compound & space group & method & result & observed \\
\hline
AuI & P4$_2$/ncm, tetragonal & r2SCAN+D4 & closest approach in energy of the top valence band to the next lower band around the VBM 0.00 eV; smallest principal effective mass of holes 0.43 m0; effective hole mass m$_h$* along the direction of largest mass 3.98 m0; energy separation between the highest and second-highest valence bands at the VBM k-point 0.00 eV; average in-plane electron effective mass 0.57 m0 & - \\
NbSeBr & C2/m, monoclinic & r2SCAN+D4 & closest approach in energy of the top valence band to the next lower band around the VBM 0.07 eV; smallest principal effective mass of holes 0.48 m0; effective hole mass m$_h$* along the direction of largest mass 30.39 m0; energy separation between the highest and second-highest valence bands at the VBM k-point 0.24 eV; abs(E$_c$↑ − E$_c$↓) 0.00 eV; absolute VBM offset between spin channels 0.00 eV & - \\
Li2BiCuI6 & R3 & r2SCAN+D4 & closest approach in energy of the top valence band to the next lower band around the VBM 0.00 eV; smallest principal effective mass of holes 1.47 m0; energy separation between the highest and second-highest valence bands at the VBM k-point 0.00 eV; mean valence-band hole mass parallel to the layers 1.47 m0 & - \\
Mo$_2$WSe$_6$ & P$\bar{6}$m2, hexagonal & r2SCAN+D4 & closest approach in energy of the top valence band to the next lower band around the VBM 0.11 eV; smallest principal effective mass of holes 0.72 m0; effective hole mass m$_h$* along the direction of largest mass 3.67 m0; energy separation between the highest and second-highest valence bands at the VBM k-point 0.38 eV; mean valence-band hole mass parallel to the layers 0.72 m0 & - \\
WS$_4$ & Cm, monoclinic & r2SCAN+D4 & closest approach in energy of the top valence band to the next lower band around the VBM 0.31 eV; smallest principal effective mass of holes 0.94 m0; effective hole mass m$_h$* along the direction of largest mass 4.34 m0; energy separation between the highest and second-highest valence bands at the VBM k-point 0.34 eV; average in-plane electron effective mass 0.33 m0 & - \\
HgAsO3 & P-31m & r2SCAN+D4 & closest approach in energy of the top valence band to the next lower band around the VBM 0.77 eV; smallest principal effective mass of holes 0.37 m0; effective hole mass m$_h$* along the direction of largest mass 1.90 m0; energy separation between the highest and second-highest valence bands at the VBM k-point 0.95 eV & - \\
MnPtBr6 & R-3 & r2SCAN+U+rVV10 & closest approach in energy of the top valence band to the next lower band around the VBM 0.00 eV; smallest principal effective mass of holes 1.88 m0; effective hole mass m$_h$* along the direction of largest mass 3.26 m0; energy separation between the highest and second-highest valence bands at the VBM k-point 0.06 eV & - \\
CdCl2-type CdBr$_2$ & - & r2SCAN+D4 & closest approach in energy of the top valence band to the next lower band around the VBM 0.00 eV; smallest principal effective mass of holes 1.00 m0; effective hole mass m$_h$* along the direction of largest mass 1.99 m0; energy separation between the highest and second-highest valence bands at the VBM k-point 0.75 eV; average in-plane electron effective mass 0.30 m0 & - \\
AlGeTe3 & P-31m & r2SCAN+D4 & closest approach in energy of the top valence band to the next lower band around the VBM 0.00 eV; smallest principal effective mass of holes 0.40 m0; effective hole mass m$_h$* along the direction of largest mass 1.80 m0; energy separation between the highest and second-highest valence bands at the VBM k-point 0.34 eV; mean valence-band hole mass parallel to the layers 0.40 m0 & - \\
CuLu$_2$LiSe$_4$ & P2$_1$/m, monoclinic & r2SCAN+D4 & closest approach in energy of the top valence band to the next lower band around the VBM 0.04 eV; smallest principal effective mass of holes 0.42 m0; effective hole mass m$_h$* along the direction of largest mass 5.35 m0; energy separation between the highest and second-highest valence bands at the VBM k-point 0.10 eV; limited DOS effective mass of electrons 1.27 m0 & - \\
2H-MoSe$_2$ & - & r2SCAN+D4 & closest approach in energy of the top valence band to the next lower band around the VBM 0.29 eV; smallest principal effective mass of holes 0.78 m0; effective hole mass m$_h$* along the direction of largest mass 1.21 m0; energy separation between the highest and second-highest valence bands at the VBM k-point 0.96 eV; mean valence-band hole mass parallel to the layers 0.78 m0 & MoSe2 (P63/mmc): hole mass 0.6 m_e (monolayer, 80 K, micro-ARPES) \\
BiLiO$_2$ & Pnma, orthorhombic & r2SCAN+D4 & closest approach in energy of the top valence band to the next lower band around the VBM 0.00 eV; smallest principal effective mass of holes 0.33 m0; effective hole mass m$_h$* along the direction of largest mass 20.88 m0; energy separation between the highest and second-highest valence bands at the VBM k-point 0.02 eV; mean valence-band hole mass parallel to the layers 0.47 m0 & - \\
BiCd2As3Cl4 & Pm & r2SCAN+D4 & closest approach in energy of the top valence band to the next lower band around the VBM 0.19 eV; smallest principal effective mass of holes 0.10 m0; energy separation between the highest and second-highest valence bands at the VBM k-point 0.28 eV; mean valence-band hole mass parallel to the layers 0.18 m0 & - \\
BiIBr$_2$ & C2/m, monoclinic & r2SCAN+D4 & closest approach in energy of the top valence band to the next lower band around the VBM 0.13 eV; smallest principal effective mass of holes 0.50 m0; energy separation between the highest and second-highest valence bands at the VBM k-point 0.18 eV; limited DOS effective mass of electrons 1.01 m0 & - \\
Ge$_5$Te$_4$Se & R3m, rhombohedral & r2SCAN+D4 & closest approach in energy of the top valence band to the next lower band around the VBM 0.09 eV; smallest principal effective mass of holes 0.37 m0; effective hole mass m$_h$* along the direction of largest mass 1.14 m0; energy separation between the highest and second-highest valence bands at the VBM k-point 0.27 eV; electron Fermi surface complexity factor 9.2 & - \\
trirutile Cr$_2$TeO$_6$ & - & r2SCAN+U & closest approach in energy of the top valence band to the next lower band around the VBM 0.00 eV; smallest principal effective mass of holes 3.79 m0; effective hole mass m$_h$* along the direction of largest mass 20.65 m0; energy separation between the highest and second-highest valence bands at the VBM k-point 0.09 eV; abs(E$_c$↑ − E$_c$↓) 0.00 eV; absolute VBM offset between spin channels 0.00 eV & - \\
GaP & - & r2SCAN+D4 & closest approach in energy of the top valence band to the next lower band around the VBM 0.00 eV; smallest principal effective mass of holes 0.40 m0; effective hole mass m$_h$* along the direction of largest mass 0.40 m0; energy separation between the highest and second-highest valence bands at the VBM k-point 0.00 eV; abs(E$_c$↑ − E$_c$↓) 0.00 eV; absolute VBM offset between spin channels 0.00 eV & hole mass 0.6 m_e (cubic) \\